Crystal	Space group	Case	Functional	Remark	Result	measured
delafossite silver aluminum oxide	R$\bar{3}$m	biaxially strained by -0.5% in the (0001) plane	LDA	-	average volume per atom 10.5 Å³/atom	unstrained AgAlO2 (P63/mmc): volume 11.09 Å³/atom (diffraction)
orthorhombic VIr	-	ε_[010] = -1.2%, uniaxial	WC	-	computed energy band gap 0.00 eV	-
Mg$_{4}$Co	I4/m	-	HSE12s	-	density of states within about 0.2 eV of the Fermi energy 0.247 states/eV per atom	-
KNa$_{4}$CuO$_{2}$Se	P4/mmm	ε_[001] = +1.5%, uniaxial	N12	-	average volume per atom 20.9 Å³/atom	-
SnGe$_{6}$Si	I$\bar{4}$	biaxially strained by +3% in the (001) plane	r2SCAN	-	strain energy 16.29 meV atom⁻¹; mean in-plane stress (negative in compression) 3.463 GPa	-
merenskyite (palladium ditelluride)	-	ε_[11$\bar{2}$0] = +2%, uniaxial	HSE06	without LO-TO splitting	highest phonon wavenumber at q = 0 (without LO–TO splitting) 187 cm⁻¹	-
Ta$_{3}$Nb	Cmcm	-	PBEsol	-	room-temperature resistivity 17.7 μΩ·cm	-
NbCrN	P4/nmm	+1.5% shear strain between [100] and [001]	SevenNet-0 (machine-learned potential)	-	strain energy 0.355 meV atom⁻¹; shearing stress (τ) 0.675 GPa	-
delafossite AgInO2	R-3m	+2% uniaxial strain along [11-20]	MACE-MPA-0 (machine-learned potential)	-	lowest q = 0 optical phonon frequency ν$_{opt}$ (minus sign if imaginary) 74.25 cm⁻¹	-
V$_{2}$RhSi$_{2}$	P4/mbm	with the lattice vectors of Ti$_{2}$RhSi$_{2}$	r2SCAN	-	net spin moment 0.60 μB per atom	-
Sc$_{4}$CO	P2/m	-	r2SCAN	-	average distance from the O site to its 6 nearest neighbors 2.259 Å	-
HfMg5	Cmmm	-	LDA	doubtful: it includes the strain energy of another functional's geometry	ΔE$_{f}$ 0.12 eV atom⁻¹	-